With r²SCAN, we obtain for Rb2NaPO4 (P213) an atomic volume of 16.8 Å3/atom.

With r²SCAN, we obtain for the (001) facet of Ca2ScO3 (Immm) a WF of 3.38 eV.

With r2SCAN+rVV10, we obtain for the (011) surface of HfGeSe4 (P21/c) a surface formation energy of 0.27 J/m^2.

With r²SCAN, we obtain for the (001) surface of NbMoN3 (Cmcm) a WF of 4.29 eV.

Calculations on TaReIr2 (Pmm2) with r²SCAN yield a mean energy for a set of vacant lattice sites of 2.60 eV.

With r²SCAN, we obtain for Na3Li2NbO4(O2) (C2/c) an atomic volume of 12.3 Å3/atom.

Calculations on Sc3Hf2TiC4 (C2/m) with r²SCAN yield a magnetization M of 0.00 μB per atom.

Calculations on (As4SeS2)(As4S3)2 (Cm) with r2SCAN+rVV10 yield a crystal density of 3.73 g cm⁻³, a decomposition energy (negative if stable) of 16 meV per atom and a cohesive energy (E_coh) of 3.17 eV atom⁻¹.

Calculations on Tl2Ti2O5 (C2/m) with the study of doping limits (r2SCAN, against HSE06's band edges) yield an n-type Fermi-level pinning position below the conduction band edge of 0.65 eV.

Calculations on Ra6AgS5 (P21/m) with r2SCAN+rVV10 yield a ΔHf of -1.89 eV atom⁻¹.

With r²SCAN, we obtain for Ba12Lu23AuO48 (Pm) (spin polarisation off) a calculated Eg of 1.04 eV.

With r²SCAN, we obtain for Sr2Al9 (R-3c) a ΔHf of -0.18 eV atom⁻¹.

Calculations on Pd2B (P-3m1) with r²SCAN yield an atomic volume of 12.8 Å3/atom. As measured, Pd2B (Pnnm) has a volume of 12.47 Å³/atom (diffraction).

With r2SCAN+rVV10, we obtain for BaCdZnAs2 (Cmme) a ΔHf of -0.77 eV atom⁻¹.

With r²SCAN, we obtain for Co7NiGe16 (Fm-3m) a ΔHf of -0.03 eV atom⁻¹.

Calculations on Ho7FeI12 (R-3) with HSE (remark: 4f levels left out) yield a calculated Eg (direct) of 0.59 eV.